alpha-LiAlO2 in R-3m by GGA-PBEsol -> conduction-band effective mass 0.52 m₀
ordered Al0.5Ga0.5N in R-3m, on the lattice of ScGaN2 by GGA-PBEsol -> conduction-band effective mass 0.27 m₀
HfPtSi in F-43m, +1.2% biaxial strain in the (001) plane by AM05+SOC (remark: doubtful) -> conduction-band effective mass 1.11 m₀
BN in P-6m2 by rev-vdW-DF2 -> conduction-band effective mass 0.83 m₀
zinc-blende ZnS in F-43m by GGA-PBE -> conduction-band effective mass 0.18 m₀; vs observed: electron mass 0.34 m_e (cubic)
InAl2N3 in P3m1 by LDA (VWN) -> conduction-band effective mass 0.21 m₀
sphalerite-type cadmium(II) telluride by GGA-PBE -> conduction-band effective mass 0.05 m₀; vs observed: electron mass 0.11 m_e (density-of-states)
CaZn2P2 in P-3m1, -3% uniaxial strain along [0001] by r2SCAN meta-GGA -> conduction-band effective mass 0.32 m₀
wurtzite boron monophosphide, +0.8% biaxial strain in the (11-20) plane by PBE+rVV10L -> conduction-band effective mass 0.35 m₀; vs observed: unstrained BP (zincblende, F-43m): electron mass 0.67 m_e (300 K)
ZnO in F-43m, at 15 GPa by GLLB-SC -> conduction-band effective mass 0.24 m₀; vs observed: ZnO (P63mc) at ambient pressure: electron mass 0.24 mₑ
ordered Mg0.5Cd0.5Se in P3m1, on the lattice of MgZnSe2 by GGA-PBE -> conduction-band effective mass 0.14 m₀
cubic cadmium difluoride by GGA-PBEsol -> conduction-band effective mass 0.37 m₀; vs observed: electron mass 0.4 m_e
LiZnP in F-43m, at 8 GPa by PBEsol+D3(BJ) -> conduction-band effective mass 0.31 m₀
β-trilithium nitride by TASK -> conduction-band effective mass 0.38 m₀
calcite calcium carbonate, at 5 GPa by r2SCAN+rVV10 -> conduction-band effective mass 1.79 m₀
Al3PAs2 in P3m1 by GGA-PBEsol -> conduction-band effective mass 0.31 m₀
cubic aluminium antimonide by GGA-PBEsol -> conduction-band effective mass 0.31 m₀; vs observed: electron mass 0.39 m_e (zincblende)
antifluorite dirubidium sulfide in Fm-3m, +1.6% biaxial strain in the (001) plane by GGA-PBE -> conduction-band effective mass 0.34 m₀
ordered Sc0.25In0.25Al0.5N in P4mm, on the lattice of ScGaAl2N4 by MS2 -> conduction-band effective mass 0.29 m₀
ordered Sn0.5Si0.5O2 in I-4, -1.2% uniaxial strain along [001] by GGA-PBEsol -> conduction-band effective mass 0.60 m₀
Al3P2As in I-4m2 by GGA-PBEsol (remark: doubtful) -> conduction-band effective mass 0.32 m₀
zinc-blende carborundum, +0.8% uniaxial strain along [110] by WC (remark: doubtful: differences from other cells or methods may come from unequal k-meshes, smearings or other settings) -> conduction-band effective mass 0.30 m₀; vs observed: unstrained SiC (zincblende, F-43m): electron mass 0.31 m_e
cubic perovskite caesium cadmium fluoride by LDA+SOC -> conduction-band effective mass 0.39 m₀
layered lithium cobalt dioxide, at 15 GPa by DFT-LDA -> conduction-band effective mass 1.63 m₀